Computed values

orthorhombic perovskite YGaO$_{3}$; r²SCAN; theoretical band gap: 4.81 eV
MgTi3 (P63/mmc); GGA-PBEsol; density: 4.00 g/cm³; energy above competing phases: 173 meV/atom; states at Fermi level: 1.75 per eV per atom
rutile CrO$_{2}$; r²SCAN+U; largest atomic moment: 1.91 μB; magnetisation: 0.82 T; size of the spin polarisation at Fermi level: 100 %; lead of parallel spins over the best other order: 167 meV per magnetic atom [measured: saturation magnetisation = 0.62 T (293 K)]
Ba4 O6 Ti1 (R$\bar{3}$c); r²SCAN; density: 5.99 g/cm³; energy above competing phases: 69 meV/atom; cohesive energy: 5.75 eV/atom
CaMg8 (I4/mmm), (301) surface; r²SCAN; work function: 3.62 eV
Al6 Fe1 Ga2 (P$\bar{1}$); r²SCAN (remark: the magnetic order is undecided); largest atomic moment: 1.70 μB; magnetisation: 0.00 T; size of the spin polarisation at Fermi level: 0.00 %; lead of parallel spins over the best other order: -4 meV per magnetic atom
Sc5GeS4 (I4/m); phonons alone in r²SCAN, at 300 K; mean free path of electrons at 300 K in r2SCAN, with any correction for spin-orbit coupling: 5.7 nm; phonon-limited resistivity at 300 K in r2SCAN, with any correction for spin-orbit coupling: 24.47 μΩ cm
Zr3GeO (Cmcm); r²SCAN, for the best-conducting or the mean polarisation (remark: above a zero of ε1 at 1.79 eV that is too damped to count); energy of the lowest plasmon for the best-conducting or the mean polarisation: 17.28 eV
Ni1 O10 Se2 V2 (P$\bar{1}$), gap: own, wavelength: 496, thickness: 200; r²SCAN+U with independent particles and r²SCAN+U's gap, at long wavelengths; long-wave refractive index by independent particles: 2.39; long-wave birefringence by independent particles: 0.287
Cu3 Nb2 O8 (P$\bar{1}$); HSE06; theoretical band gap: 3.31 eV [measured: Cu3 Nb2 O8 (P-1): band gap = 2.5 eV (film, 145 nm, 295 K, UV-vis absorption edge)]
As1 Co1 O6 Pt1 (P$\bar{3}$1c); r²SCAN+U; density: 7.60 g/cm³; energy above competing phases: 41 meV/atom; states at Fermi level: 0.35 per eV per atom
Fe5 Mn3 (Cmmm); r²SCAN; net moment: 1.98 μB per atom
In2SbP (I-42d), temperature: 300; Boltzmann equation in PET-MAD, on a structure that the potential relaxed and DFT didn't; share of the lattice thermal conductivity that is tunnelling between modes at 300 K by the Boltzmann equation in a learned potential: 0.85 %; share of the heat-carrying phonons' scattering that is by four-phonon collisions at 300 K by the Boltzmann equation in a learned potential: 13.5 %; free path beyond which half of the heat is carried at 300 K by the Boltzmann equation in a learned potential: 350.3 nm; lattice thermal conductivity along a at 300 K by the Boltzmann equation in a learned potential: 12.67 W/(m K); lattice thermal conductivity along b at 300 K by the Boltzmann equation in a learned potential: 12.67 W/(m K); lattice thermal conductivity along c at 300 K by the Boltzmann equation in a learned potential: 12.34 W/(m K)
In1 S2 Te1 (R$\bar{3}$m); r²SCAN; net moment: 0.00 μB per atom
Heusler Co$_{2}$MnSb; r²SCAN; volume: 13.3 Å³ per atom
murdochite-type Ni$_{6}$MnO$_{8}$, temperature: 300; r²SCAN+U; share of the heat-carrying phonons' scattering that is by four-phonon collisions at 300 K by the Boltzmann equation in r2SCAN+U: 4.9 %; free path beyond which half of the heat is carried at 300 K by the Boltzmann equation in r2SCAN+U: 114.0 nm